Calculated properties

According to PBE, Ru has a volume per atom of 14 Å³/atom. In experiments on it, the volume is 13.55 Å³/atom (diffraction). At the PBEsol level, CoPtSi2 (P21) (+1.5% biaxial strain in the (010) plane) shows a density of states N(E) averaged over approximately EF ± 0.2 eV of 0.394 states/eV per atom, a strain-induced change in total energy of 3.051 meV per atom and an average in-plane stress (tensile positive) of 2.504 GPa. At the PET-OMat-S (machine-learned potential) level, Mg4SSe2Te (Pm) (remark: without LO-TO splitting) shows an ω_max(Γ) of 312 cm⁻¹. According to PBE+D3(BJ), VTi2S2Se4 (P3m1, no. 156) (+1.5% axial strain along [1-100] at fixed cross-section) has a magnetization M of 0.1 μB per atom. According to PET-OMat-S (machine-learned potential), SnZnN2 (Pm, no. 6) has a volume per atom of 14 Å³/atom. At the revPBE level, ZnGeO2 (Cmc21, no. 36) (remark: doubtful: it includes the strain energy of another functional's geometry) shows a formation energy per atom of -1.0 eV/atom. According to optB86b-vdW, Hf5NbCN5 (P3m1) (at 8 GPa) has a density of states N(E) averaged over approximately EF ± 0.4 eV of 0.294 states/eV per atom. According to PBEsol, Hf2SnPbO6 (P4/mmm, no. 123) (remark: doubtful) has a volume per atom of 14 Å³/atom. At the MACE-MPA-0 (machine-learned potential) level, AlTiN2 (P3m1, no. 156) shows a min. optical phonon freq. at Γ (imag. as negative) of 88.87 cm⁻¹. According to PBE+D3(BJ), AlInO3 (R32, no. 155) (-0.5% isotropic strain within the (0001) plane) has a theoretical E_gap of 2.7 eV. At the optB88-vdW level, SnTaS4 (P-6m2, no. 187) (remark: without LO-TO splitting) shows an ω_max(Γ) of 381 cm⁻¹. According to PBE, TaSiC2 (P63mc, no. 186) (+4.5% strain applied along the [1-100] axis) has a volume per atom of 13 Å³/atom. At the PBEsol level, calcite CaCO3 (R-3c, no. 167) shows a me* of 1.77 m_e. According to LDA, a sheet of BAs has a min. optical phonon freq. at Γ (imag. as negative) of 209.0 cm⁻¹. At the PBEsol level, InSrGe (Pnma, no. 62) (+3% strain applied along the [100] axis) shows a density of states N(E) averaged over approximately EF ± 0.4 eV of 0.357 states/eV per atom, a strain-induced change in total energy of 4.864 meV per atom and a uniaxial stress σ (positive in tension) of 2.054 GPa. According to HSE06, Mg2YbSb2 (P-3m1, no. 164) (-0.75% isotropic strain within the (0001) plane) (remark: 4f levels left out) has a theoretical direct gap Eg,dir of 2.198 eV.